Computed values

DFT-PBEsol predicts that LiCuS2 (Pnnm) has a cell volume per atom of 16.0 Å^3/atom.
rVV10 gives CrNbS4 (P-6m2) (+1.2% (0001) biaxial strain) (remark: doubtful) a cell volume per atom of 18.8 Å^3/atom.
DFT-PBEsol predicts that w-BN (P63mc) (-1% uniaxial strain along [0001]) has a cell volume per atom of 5.8 Å^3/atom. In the lab, unstrained BN (F-43m) shows a volume of 5.91 Å³/atom (diffraction).
MACE-MPA-0 (machine-learned potential) gives Mg6AuAg (I4/mmm) (remark: doubtful) a cell volume per atom of 19.7 Å^3/atom.
DFT-PBE predicts that W2Mo (Fmmm) (+1.5% uniaxial strain along [100]) has a cell volume per atom of 16.2 Å^3/atom.
PET-MAD-S 1.6 (machine-learned potential) predicts that PbSi5C6 (P3m1) has a cell volume per atom of 11.6 Å^3/atom.
MACE-MPA-0 (machine-learned potential) gives ordered PbZr0.5Ti0.5O3 (P4/mmm) a cell volume per atom of 13.8 Å^3/atom.
PET-OMAD-S (machine-learned potential) gives MoP (I4_1md) a cell volume per atom of 14.2 Å^3/atom. Experimentally, MoP (P-6m2) has a volume of 14.35 Å³/atom (diffraction).
DFT-PBEsol predicts that NbTiSiGe (Pmmm) (at a pressure of 5 GPa) has a cell volume per atom of 15.1 Å^3/atom.
DFT-PBE gives Cr2F5 (C2/c) (-1.5% uniaxial strain along [010]) a cell volume per atom of 13.2 Å^3/atom. Measurements on unstrained Cr2F5 (C2/c) find a volume of 12.87 Å³/atom (diffraction).
RPBE gives Ag3HBr2 (P-3m1) a cell volume per atom of 21.0 Å^3/atom.
PET-OMat-S (machine-learned potential) predicts that zabuyelite (Li2CO3) (C2/c) (-0.75% biaxial strain in the (100) plane) has a cell volume per atom of 10.0 Å^3/atom. When unstrained Li2CO3 (C2/c) is measured, the volume is 9.74 Å³/atom (diffraction).
optB86b-vdW gives Ni6MoSi6 (P6/mmm) a cell volume per atom of 11.8 Å^3/atom.
MACE-MPA-0 (machine-learned potential) predicts that TiMoC (P3m1) has a cell volume per atom of 12.3 Å^3/atom.
PET-OMat-S (machine-learned potential) gives zincblende InAs (F-43m) a cell volume per atom of 29.7 Å^3/atom. In the lab, InAs (F-43m) shows a volume of 27.79 Å³/atom (diffraction).
DFT-PBEsol predicts that Na3Li3CdBr8 (C2/m) (+1.5% (100) biaxial strain) has a cell volume per atom of 25.1 Å^3/atom.